First-principles data

Q: What does AM05 give for K$_{2}$NaLiTeSe (No. 24)?
A: The calculated direct gap E$_{g}$,dir is 2.272 eV.

Task: estimate the hybrid DFT (HSE06) result for KRbCaZn$_{2}$Se$_{4}$ (No. 8).
Answer: calculated direct gap E$_{g}$,dir 2.831 eV

Task: estimate the hybrid DFT (HSE06) result for CsKRb$_{2}$Li$_{4}$Te$_{4}$ (No. 107).
Answer: calculated direct gap E$_{g}$,dir 3.122 eV

Task: estimate the MS-PBEl result for Lu$_{2}$C$_{3}$N$_{6}$ (No. 167) (cell parameters taken from Sc$_{2}$C$_{3}$N$_{6}$) (remark: doubtful: the cell isn't fully relaxed).
Answer: calculated direct gap E$_{g}$,dir 4.461 eV

Q: What does optB88-vdW give for rhombohedral Al$_{4}$C$_{3}$ (No. 166) (uniaxial [1$\bar{1}$00] strain of -4.5%, laterally clamped)?
A: The calculated direct gap E$_{g}$,dir is 2.015 eV.

Task: estimate the DFT-PBEsol result for Sr4N2HI (R-3m).
Answer: calculated direct gap E$_{g}$,dir 1.908 eV

Q: What does DD-RSH-CAM give for Cs$_{2}$CdGeS$_{4}$ (No. 82)?
A: The calculated direct gap E$_{g}$,dir is 4.096 eV.

Task: estimate the B3LYP result for In$_{3}$Al$_{2}$P$_{2}$As$_{3}$ (No. 160) (-1% (0001) biaxial strain).
Answer: calculated direct gap E$_{g}$,dir 1.240 eV, strain energy E$_{s}$ 2.257 meV/atom and avg. in-plane stress (+ = tension) -1.415 GPa

Task: estimate the hybrid DFT (HSE06) result for ZnCdI$_{4}$ (No. 17) (cell parameters taken from ZnCdAt$_{4}$).
Answer: calculated direct gap E$_{g}$,dir 3.710 eV

Task: estimate the DD-r2SCANH+SOC result for BaLaF$_{5}$ (No. 15).
Answer: calculated direct gap E$_{g}$,dir 12.04 eV

Q: What does SCAN0 give for Li$_{2}$InGaS$_{4}$ (No. 82)?
A: The calculated direct gap E$_{g}$,dir is 4.636 eV.

Task: estimate the hybrid DFT (HSE06) result for InGaZnO$_{4}$ (No. 160) (-2% (11$\bar{2}$0) biaxial strain).
Answer: calculated direct gap E$_{g}$,dir 3.028 eV
Experimentally, unstrained InGaZnO4 (R-3m) has a band gap of 3.5 eV (single crystal).

Task: estimate the DFT (r2SCAN) result for fluorite-type SrCl$_{2}$.
Answer: calculated direct gap E$_{g}$,dir 5.993 eV
As measured, it has a band gap of 7.5 eV (Cl K and L2).

Task: estimate the DD-PBE0+SOC result for AcHgO$_{6}$I (No. 149) (+1.5% (0001) biaxial strain).
Answer: calculated direct gap E$_{g}$,dir 3.869 eV

Task: estimate the rMS-RPBEl result for Zn$_{4}$Hg$_{2}$Se$_{4}$TeS (No. 8) (remark: doubtful: the gap is so narrow that the bands may be crossed or inverted).
Answer: calculated direct gap E$_{g}$,dir 0.027 eV

Task: estimate the DFT-PBEsol result for Na$_{2}$PbGeSe$_{4}$ (No. 8) ((010)-plane biaxial strain: +2.25%, cell clamped out of plane).
Answer: calculated direct gap E$_{g}$,dir 1.360 eV